Crystal, Symmetry, Case, Functional, Remark, Computed electronic band gap [eV], lab value
Ge4SPoTe2, Fmm2, -, MN15, doubtful, 1.79, -
SeTe, "C2/m, No. 12", -2% (001) biaxial strain, MN12-SX, -, 0.00, "unstrained Se0.5Te0.5 (alloy, P3121): optical gap = 0.75 eV (approximate, nominal composition, optical absorption)"
silver germanide (Ag2Ge3), "P6_3/mmc, No. 194", -, HSEsol, doubtful: it relaxed to a cell whose proportions differ from the given one's by over 8%, 0.00, -
BaRu2Ga5 intermetallic, "Immm, No. 71", -, DFT-r2SCAN, -, 0.00, -
cesium aluminum sulfide (CsAl5S8), "C2/m, No. 12", -, DFT-HSE06, -, 2.96, -
KAgO2, Pmmm, -, HSE12, -, 2.83, -
yttrium rhenium platinum silicide (Y2RePt3Si4), "P-4m2, No. 115", +1.5% (001) biaxial strain, DFT-PBEsol, -, 0.00, -
OsS2Br12, C2/m, -, HISS, -, 1.83, -
barium bismuth sulfide (Ba4Bi2S), "I4/mmm, No. 139", under 3 GPa, PBE0, -, 1.68, -
UNi5, F-43m, "+4.5% biaxial strain in the (111) plane, other dimensions held", DFT-PBEsol, -, 0.00, -
copper hafnium zirconium selenide (Cu4HfZrSe6), "Pm, No. 6", -, DFT (LDA), -, 0.25, -
La2Ni2SnSiAs2, P4mm, +1% biaxial strain in the (001) plane, DFT-HSE06, -, 0.00, -
AlScPt2Ga2 intermetallic, "P-3m1, No. 164", using the MgScPt2Ga2 cell parameters, DFT (LDA), -, 0.00, -
PbHg3SSe3, "P3m1, No. 156", -4.5% (0001) biaxial strain, DFT-HSE06, -, 0.62, -
Co3Ga2In2 intermetallic, "R-3m, No. 166", -, DFT-r2SCAN, -, 0.00, -
Hf4B3C, "Pm-3m, No. 221", -, DFT-HSE06, -, 0.00, -
Ru2AgCu5 intermetallic, "P3m1, No. 156", [0001] axis strained uniaxially by -1.5%, DFT-r2SCAN, -, 0.00, -
strontium platinum phosphide (SrPtP6), "C2/m, No. 12", -, sX-LDA, -, 0.39, -
post-aragonite calcium carbonate, -, under 2 GPa, DFT (LDA), -, 4.15, -
cadmium iridium fluoride (CdIrF6), "R-3, No. 148", using the HgIrF6 cell parameters, DFT-HSE06, -, 2.12, -
Ni2CuIn4 intermetallic, "R-3m, No. 166", using the Ni2AuIn4 cell parameters, AM05, -, 0.00, -
AgMn2SbTe4, "I-42m, No. 121", using the AgCu2SbTe4 cell parameters, DFT-r2SCAN, -, 0.00, -
caesium silver bismuth chloride double perovskite, -, -2.25% (001) biaxial strain, GW (G₀W₀@r2SCAN), -, 3.30, "unstrained Cs2AgBiCl6 (cubic double perovskite, Fm-3m): band gap = 2.77 eV (powder, optical absorption)"
magnesium lead selenide (MgPb3Se4), "P-43m, No. 215", -, mBEEF, -, 1.26, -
C7H8O2Te, "P-1, No. 2", -, HSE06+D3, -, 2.98, -
Hf4NbS8Te2, "P3m1, No. 156", [11-20] axis strained uniaxially by +1%, SOGGA, -, 0.00, -
ZnWO4, P2/c, -, DFT-HSE06, -, 4.31, -
Sc2In2Al3N7, Cm, "-2.4% uniaxial strain along [010], other dimensions held", DFT-r2SCAN, -, 2.19, -
C4H8N3O4P, "P1, No. 1", under 1.5 GPa, DFT-r2SCAN, -, 3.72, -
ZrTaTi2V2Ru2, "P-4m2, No. 115", -, HSEsol, -, 0.00, -
RuAl2 intermetallic, "I4/mmm, No. 139", -, WC, -, 0.00, "RuAl2 (Fddd): band gap = 0.3 eV (polycrystal, 95% dense, Arrhenius fit of resistivity above 500 K)"
strontium iron iridium germanide (Sr2FeIr4Ge3), "P-4m2, No. 115", [110] axis strained uniaxially by +0.75%, MGGAC, -, 0.00, -